[HISS] TaN [P6₃/mmc, No. 194]: volume = 10.4 Å³ per atom [experiment: volume = 9.89 Å³/atom (diffraction)]